DFT results

[DFT-PBEsol] ordered AlAs0.5Sb0.5 in R3m, -2% uniaxial strain along [11-20]: cell volume per atom = 25.8 Å³/atom
[LAK] ordered Sc0.75In0.25N in R-3m, -1% biaxial strain in the (0001) plane: directional harmonic mean hole mass ⟨1/m_h*⟩⁻¹ = 0.422 m0
[optB86b-vdW] Ti4IrNi3Si4 in Pm (remark: doubtful: it includes the strain energy of another functional's geometry): ΔH_f = -0.87 eV per atom
[DFT (r2SCAN)] NbAg in P4/mmm: cell volume per atom = 17.3 Å³/atom
[DFT-PBEsol] BaCa2S3 in P-3m1: directional harmonic mean hole mass ⟨1/m_h*⟩⁻¹ = 0.470 m0, shear modulus (VRH average) = 34.20 GPa, modulus of elasticity (Hill average) = 85.03 GPa, C11 = 94.92 GPa, C12 = 30.28 GPa
[DFT (LDA)] TaIr3 in Pm-3m, on the lattice of ZrIr3: density of states N(E) averaged over approximately E_F ± 0.2 eV = 0.405 states/eV per atom, average electron speed at the Fermi level = 5.655 10⁵ m/s
[AM05] HfZr3O8 in P-42m: cell volume per atom = 11.1 Å³/atom
[DFT-PBEsol] ordered Sn0.375Si0.625 in Pmm2: calculated band-gap energy = 0.00 eV
[DFT-PBEsol] 4H-silicon carbide, at 3 GPa: calculated band-gap energy = 2.12 eV; vs lab value: SiC (4H, P63mc) at ambient pressure: band gap = 3.23 eV (indirect)
[rSCAN] BiSbSeTe2, free-standing 2D crystal (remark: doubtful): E_vac − E_VBM = 5.51 eV
[vdW-DF-cx] AuSn8Sb in C222, +0.75% biaxial strain in the (010) plane: calculated band-gap energy = 0.00 eV
[PET-OMat-S (machine-learned potential)] Sc2AlN3 in Immm, +1% biaxial strain in the (001) plane: strain energy = 3.116 meV per atom, average in-plane normal stress (+ tensile, − compressive) = 4.655 GPa
[SevenNet-l3i5 (machine-learned potential)] ordered Ta0.5Nb0.5C in P-6m2 (remark: without LO-TO splitting): ω_max(Γ) = 636 1/cm
[RPBE] cubic barium manganite (remark: doubtful: it includes the strain energy of another functional's geometry): ΔH_f = -2.12 eV per atom
[DFT-PBEsol] Mn2AuAl in Pmmm, +1.5% biaxial strain in the (001) plane, other dimensions held: density of states N(E) averaged over approximately E_F ± 0.2 eV = 0.801 states/eV per atom, average electron speed at the Fermi level = 3.059 10⁵ m/s, spin polarisation in the vicinity of the Fermi level = -48.92 %, max. atomic spin moment m_s = 3.045 μ_B, average in-plane normal stress (+ tensile, − compressive) = 3.654 GPa
[DFT-PBE] Fe3Pt2 in P4/mmm, spins ferromagnetic: density of states N(E) averaged over approximately E_F ± 0.4 eV = 0.801 states/eV per atom, spin polarisation in the vicinity of the Fermi level = -41.11 %, max. atomic spin moment m_s = 2.973 μ_B
[DFT-PBEsol] ordered Ga0.75Al0.25P in P3m1, +1% uniaxial strain along [0001] (remark: without LO-TO splitting): ω_max(Γ) = 437 1/cm
[DFT-PBE] zincochromite (zinc chromite) (remark: not the ground state): max. atomic spin moment m_s = 2.614 μ_B
[hybrid DFT (HSE06)] AlGa2Sb3Se9, sheet: calculated minimum direct energy gap = 1.297 eV
[PBE+D3(BJ)] WSSe in P-6m2: a = 3.215 Å, unit cell dimension c = 24.95 Å, mass density = 8.771 g/cm3, mean nearest-neighbour (NN) spacing = 2.462 Å, minimum first-shell distance around Se = 2.523 Å, distance from Se to its farthest first-shell neighbor = 2.529 Å
[PET-OMAD-S (machine-learned potential)] HfZrTi2Si4 in Pm, +3% uniaxial strain along [010]: cell volume per atom = 16.1 Å³/atom
[DFT-PBE] Ga5InN6 in R3: electron effective mass = 0.14 m0
[GW (G0W0@PBE)] SiO2 in Ibam, at 8 GPa: calculated minimum direct energy gap = 7.973 eV; vs lab value: SiO2 (P42/mnm) at ambient pressure: optical gap = 8.75 eV (single crystal, 290 K, optical absorption threshold)
[DFT (r2SCAN)] maricite NaMnPO4 in Pnma, -1% biaxial strain in the (100) plane (remark: not the ground state): cell volume per atom = 11.7 Å³/atom; vs lab value: unstrained NaMnPO4 (Pnma): volume = 11.46 Å³/atom (diffraction)